DFT results

At the HSE06 level, KLiSnS2 (potassium lithium tin sulfide) (C2/m, no. 12) (under 1 GPa) shows a length of lattice vector a of 15.18 Å, a b-axis length of 3.947 Å, a lattice parameter c of 8.717 Å, a mass per unit volume of 2.967 g/cc, a mean NN distance of 2.544 Å and a min. K–1NN distance of 3.122 Å.
According to PET-MAD-S 1.6 (machine-learned potential), the Sr-Ag-La-In compound SrAgLaIn (P4mm, no. 99) (remark: without LO-TO splitting) has a highest optical phonon frequency at Γ of 114 cm^-1.
At the vdW-DF3-opt1 level, AgI (silver iodide) (P-3m1, no. 164) shows a frequency of the lowest Γ-point optical mode (negative values denote imaginary frequencies) of 38.08 cm^-1.
According to rMS-RPBEl, LaO4Sb (I4_1/a, no. 88) has a mean atomic volume of 14.8 Å³/atom.
According to SCAN+rVV10, ordered In0.25Al0.75P (P-4m2, no. 115) (under 2 GPa) has a mean atomic volume of 21.0 Å³/atom.
According to PBEsol, Ti3Ru (P4/mmm) has a resistivity ρ at 300 K of 36.1 uOhm cm.
According to r²SCAN, NiAs-type STi (-2.4% biaxial strain parallel to (10-10), zero out-of-plane strain) has a mean NN distance of 2.431 Å, a min. S–1NN distance of 2.431 Å and a longest S–X distance (X = first-shell neighbor) of 2.441 Å.
According to LDA, Ba2LaTaO6 (C2/m) has a mean atomic volume of 15.5 Å³/atom.
At the LDA level, SiP (R-3m) (+2% biaxial strain in the (0001) plane, other dimensions held) shows a calculated direct band gap of 1.423 eV. When unstrained SiP (Cmc21) is measured, the band gap is 1.71 eV.
According to HSE06, VNi2Ga3 (P4/mmm) has a mean atomic volume of 12.6 Å³/atom.
According to LDA, FeAuF6 (iron gold fluoride) (R-3, no. 148) has a highest spin magnetic moment among all atomic sites of 3.564 Bohr magnetons.
According to PBEsol+SOC, Mn3Pb (P63/mmc) has a magnetic moment of 2.72 μB per atom.
At the r²SCAN level, PtGaSi (platinum gallium silicide) (P4/nmm, no. 129) shows a calculated electronic band gap of 0.00 eV.
According to r2SCAN+D3(BJ)-ATM, RbCuSe (rubidium copper selenide) (I4/mmm, no. 139) has a directionally averaged hole effective mass (harmonic mean) of 2.595 m0.
According to PET-OMAD-S (machine-learned potential), the Sr-Mg compound SrMg (Pmma, no. 51) has a mean atomic volume of 35.1 Å³/atom.
At the PBEsol level, Pb3CdTe4 (lead cadmium telluride) (C2/m, no. 12) shows a bulk modulus of 47 GPa.
According to PBEsol, AuGaSSe (I212121) has an E_f of -0.33 eV per atom.
According to r²SCAN, ordered MgSn0.5Ge0.5As2 (I-4, no. 82) has a polycrystalline P-wave velocity of 4.659 km s⁻¹, a polycrystalline shear wave velocity of 2.519 km s⁻¹ and a Θ_D (elastic) of 282.1 K.
According to r²SCAN, Mg4OP2 (I4/mmm, no. 139) has a frequency of the lowest Γ-point optical mode (negative values denote imaginary frequencies) of 122.0 cm^-1.
At the vdW-DF-cx level, AlCV2 MAX phase (-1.5% biaxial strain parallel to (10-10), zero out-of-plane strain) shows a N(E) within ~0.2 eV of E_F of 0.539 states/eV per atom, an E_strain of 7.941 meV per atom and a ⟨σ_∥⟩ (tension positive) of -7.208 GPa.
At the WC level, CoGeN2 (P63/mmc) shows a mean atomic volume of 10.2 Å³/atom.
According to PBEsol, KAuF6 (R-3) has a low-frequency dielectric constant of 6.9.
At the MS0 level, the Au-Pb-Bi compound AuPbBi (F-43m, no. 216) (fixed AuSnBi cell) shows a calculated electronic band gap of 0.00 eV.
According to r2SCAN+D3(BJ)-ATM, Fr2I5NbSe (I4mm, no. 107) has an E_f of -1.34 eV per atom.